DFT results

WReS2Se2 (R3m) by optB88-vdW → V/N 20 Å³ per atom
HfWO5 (hafnium tungsten oxide) (I4mm), at 5 GPa by GGA-PBE → V/N 19 Å³ per atom
Ta-W compound TaW (Cmmm), -4.5% uniaxial strain along [010] by r²SCAN → V/N 17 Å³ per atom
MnFe2PdNi12 (R-3m) by GGA-PBEsol → V/N 11 Å³ per atom
Hf2ZrSe4Te2 (P3m1) by rev-vdW-DF2 → V/N 26 Å³ per atom
L10 FePd (P4/mmm) by AM05 → V/N 13 Å³ per atom
Ta2Zr3CN4 (I4/mmm) by GGA-PBEsol → V/N 11 Å³ per atom
HfZr3WC5 (R3m), -1.5% uniaxial strain along [11-20] by GGA-PBEsol → V/N 12 Å³ per atom
Pd-Pt-Ni compound PdPtNi6 (Pmm2), spins ferromagnetic by GGA-PBEsol → V/N 12 Å³ per atom
Sr2HfSnO6 (strontium hafnium tin oxide) (P4/mbm) by GGA-PBE → V/N 14 Å³ per atom
hcp copper by GGA-PBEsol → V/N 11 Å³ per atom [experiment: Cu (Fm-3m): volume 11.49 Å³/atom (180 K, diffraction)]
ferroelectric lithium tantalate (R3c), -1.2% biaxial strain in the (11-20) plane by PET-OMAD-S+D3(BJ) (machine-learned potential) → V/N 10 Å³ per atom [experiment: unstrained LiTaO3 (R3c): volume 10.56 Å³/atom (diffraction)]
Ge5C3 (P-43m) by MACE-MPA-0 (machine-learned potential) → V/N 15 Å³ per atom
Ga4AlP2As3 (R3m) by GGA-PBEsol → V/N 22 Å³ per atom
MoPAs (Cm), +2.4% uniaxial strain along [100] by r²SCAN → V/N 16 Å³ per atom
Ta2Nb4AsP5 (Cm), +1% uniaxial strain along [010] by PET-MAD-S 1.6 (machine-learned potential) → V/N 16 Å³ per atom
W3MoS8 (P-6m2) by GFN1-xTB (tight binding) (remark: doubtful: it relaxed to a cell whose proportions differ from the given one's by over 8%) → V/N 17 Å³ per atom
Sr2RuNbO6 (strontium ruthenium niobium oxide) (P4/mmm), +2% biaxial strain in the (001) plane by GGA-PBE → V/N 13 Å³ per atom
Y3Sc4N7 (yttrium scandium nitride) (C2/m), -3.6% biaxial strain in the (001) plane by PET-OMat-S+D3(BJ) (machine-learned potential) → V/N 12 Å³ per atom
β-brass (CuZn) by RPBE → V/N 13 Å³ per atom [experiment: volume 12.77 Å³/atom (diffraction)]
WMo2ReS8 (tungsten molybdenum rhenium sulfide) (P3m1), +1.2% biaxial strain in the (0001) plane by PBE+D3(BJ) → V/N 18 Å³ per atom
epsilon-tantalum nitride (P-62m), +2% biaxial strain in the (0001) plane by GGA-PBEsol → V/N 12 Å³ per atom [experiment: unstrained TaN (P-62m): volume 11.34 Å³/atom (diffraction)]
ordered W0.5Mo0.5O3 (P4/mmm) by vdW-DF2 → V/N 15 Å³ per atom
Se2MoO9 (Cmmm), at 3 GPa by GGA-PBEsol → V/N 13 Å³ per atom
Li2PbSb2O7 (I4/mmm) by GGA-PBE → V/N 12 Å³ per atom
Sm2V12AlSi11 (samarium vanadium aluminum silicide) (P-6m2) by GGA-PBE → V/N 15 Å³ per atom
In5GaSe5S (P3m1), +1.5% uniaxial strain along [1-100] by PBE+D3(BJ) → V/N 28 Å³ per atom
HgZn2SeTe2 (P3m1) by PET-OMat-S (machine-learned potential) → V/N 30 Å³ per atom
GeSi2C2 (R3m) by DFT-LDA → V/N 13 Å³ per atom
SiPb (I-4m2) by GGA-PBE → V/N 25 Å³ per atom
NaCu3Ru2S6 (sodium copper ruthenium sulfide) (C2/m) by GGA-PBE → V/N 20 Å³ per atom
Zr2Nb3CN4 (Immm), -2% biaxial strain in the (001) plane by GGA-PBE → V/N 11 Å³ per atom